Simulation summary

When trigonal Pb₂MgSeTe₂ (P3̄m1) (at the lattice parameters of Pb₂CdSeTe₂) is calculated with HSEsol, the computed smallest direct gap is 1.160 eV.

We ran LAK on orthorhombic Y₂O₃ (Pbcn) and found that its computed smallest direct gap is 4.948 eV. Experiment gives Y2O3 (Ia-3) a band gap of 5.6 eV (approximate value).

We ran HSEsol on cubic perovskite PbSnO₃ and found that its computed smallest direct gap is 4.250 eV. When PbSnO3 (Fd-3m) is measured, the band gap is 2.8 eV (powder, UV-vis diffuse reflectance).

We ran DFT (PBE) on trigonal In₃GaAl₂N₆ (P3m1) (under uniaxial strain of +0.8% in the [112̄0] direction) and found that its computed smallest direct gap is 0.337 eV.

When a sheet of In2SeS (+2.4% biaxial strain in its plane) is calculated with HSE06@PBE, the computed smallest direct gap is 2.000 eV.

When tetragonal LiLaMo₂O₈ (I4̄) is calculated with DFT (PBEsol), the computed smallest direct gap is 3.481 eV.

When LaYO3 (P-3m1) (+1% biaxial strain in the (10-10) plane, other dimensions held) is calculated with DFT (PBEsol), the computed smallest direct gap is 3.875 eV.

When argutite (GeO₂) (under uniaxial strain of +1.5% in the [001] direction) is calculated with HSE06@PBE, the computed smallest direct gap is 3.254 eV. When unstrained GeO2 (rutile, P42/mnm) is measured, the band gap is 4.68 eV.